{"formula": "rock-salt ZrAs", "xc": "PET-OMat-S (machine-learned potential)", "volume [Å3/atom]": 20.5, "experimental value": "ZrAs (P63/mmc): volume 20.16 Å³/atom (diffraction)"}
{"formula": "CSi3", "sg": "P3m1", "case": "-0.5% uniaxial strain along [0001]", "xc": "DFT-PBE", "lowest Γ-point phonon frequency excluding acoustic modes (imaginary reported as negative) [1/cm]": 133.5}